DFT results

1. SrCuGaP2 (P21/c): DFT-r2SCAN calculated band gap 0.69 eV
2. LiV3O8 (P21/m): r2SCAN+rVV10 mean atomic volume 11.0 Å³/atom [experimental value: volume 11.48 Å³/atom (diffraction)]
3. B2CO6Sb (No. 1): r2SCAN+rVV10 formation energy from the elements -1.90 eV/atom
4. IrNbO7Ta (No. 160): r2SCAN+rVV10 formation energy from the elements -2.09 eV/atom
5. Ni3Pd13Te2 (No. 123): DFT-r2SCAN density 10.49 g/cm³, energy relative to competing phases 54 meV per atom, E_coh per atom 4.08 eV/atom, density of states at the Fermi level 0.47 per eV per atom
6. TiU (No. 51): DFT-PBEsol bulk modulus B 143 GPa
7. PrH3 (Pmmn): DFT-r2SCAN density 5.70 g/cm³ [experimental value: PrH3 (fcc, Fm-3m): density 5.56 g/cm³]
8. LiN4Ti2V (No. 166), double counting: following, kelvin: 600: PBEsol+DMFT at 600 K magnetic-ion share of the DMFT DOS at the gap edge where that share is smaller (0 if gapless or if a wide band sets the gap) 0.00 %
9. GeO5SiZn (No. 7): DFT-r2SCAN calculated band gap 4.11 eV
10. C3Fe4Sr (No. 123): DFT-r2SCAN elastic shear modulus 67 GPa, E 172 GPa
11. AsCu3Te4 (111) surface (No. 121): r2SCAN+rVV10 surface energy 0.47 J/m²
12. BiRh3S6 (No. 29): r2SCAN+rVV10 calculated minimum vertical gap between the valence and conduction bands 0.47 eV
13. B19 WIr (Pmma), (100) surface: DFT-r2SCAN surface energy 2.84 J/m²
14. Ga3Ge2Mg4Mn3 (No. 187): DFT-r2SCAN calculated band gap 0.00 eV
15. As2MgNa2 (No. 127): r2SCAN+rVV10 O2 uptake by weight in the first reaction step 7.3 %
16. CuAsSe2 (P3m1): r2SCAN+rVV10 magnetic moment per atom 0.00 μ_B/atom